Computed values

Compound; Space group; System; Method; Remark; Result; experiment
matlockite-type SrFBr; P4/nmm; +3.6% [001]/[110] shear strain; GGA-PBEsol; -; "wavenumber of the lowest-lying optical phonon at the Brillouin zone centre (negative if imaginary) 89.66 cm^-1; relative permittivity εr (electronic contribution, averaged over directions) 3.330; long-wavelength index of refraction (isotropic average) 1.825"; unstrained SrFBr (P4/nmm): refractive index = 1.711 (powder, at 589 nm, along c, grain immersion in white light)
CoAgSn2; Pmn2_1; -; PET-OMat-S (machine-learned potential); -; "GH 15.41 GPa; Young's modulus (Voigt–Reuss–Hill average) 42.82 GPa"; -
beta-Sn; I41/amd; +0.5% biaxial strain in the (110) plane; r²SCAN+D3(BJ); -; "electronic density of states near the Fermi level (within about 0.2 eV) 0.438 states/eV per atom; mean Fermi speed 13.44 10⁵ m/s"; -
B4NPAs2; Pmm2; 6 GPa; PBE+D3(BJ); -; "cell parameter along the b axis 6.063 Å; density ρ 3.882 g/cm³; average nearest-neighbour interatomic distance 1.712 Å; relative change in volume ΔV/V0 -13.67 %"; -
InGa4AlP6; R3; +2% biaxial strain in (0001), no Poisson relaxation; r²SCAN+D3(BJ); -; static εr 11.5; -
Ti2TaWCo8; P3m1; -; EAM (force field); -; average volume per atom 13.0 Å^3/atom; -
ZrSi3C2Ge2; P3m1; -; rev-vdW-DF2; -; electronic density of states near the Fermi level (within about 0.2 eV) 0.378 states/eV per atom; -
ordered GeSe0.75S0.25; P-1; -; r²SCAN; -; me* 0.24 m_e; -
Hf2Zr3N5; R-3m; -; PET-OMAD-S (machine-learned potential); -; "stiffness matrix element C44 189.1 GPa; Poisson's ratio νH in the Hill approximation 0.262; vL (polycrystal) 6.635 km s⁻¹; isotropic aggregate VS 3.767 km s⁻¹; Debye temperature (elastic) 550.6 K"; -
tiemannite (mercury selenide); -; -; WC; -; "GH 13.85 GPa; Young's modulus (Voigt–Reuss–Hill average) 38.12 GPa; stiffness matrix element C11 60.78 GPa; stiffness matrix element C12 46.61 GPa; stiffness matrix element C44 21.64 GPa; Poisson's ratio νH in the Hill approximation 0.376"; shear modulus = 14.8 GPa (isotropic average of measured elastic constants), C11 = 59.5 GPa (single crystal, 298 K), C12 = 44 GPa (300 K), C44 = 22 GPa (cubic), Poisson's ratio = 0.361 (isotropic average of measured elastic constants)
ZnSnO3 (zinc metastannate); C2/m; +2.4% uniaxial deformation along [010]; GGA-PBE; -; theoretical minimum direct band gap 0.725 eV; unstrained ZnSnO3 (R-3): band gap = 3.7 eV (powder, optical absorption)
InScN2; P3m1; -; r²SCAN; without LO-TO splitting; highest-frequency Γ mode without LO–TO splitting 570 cm^-1; -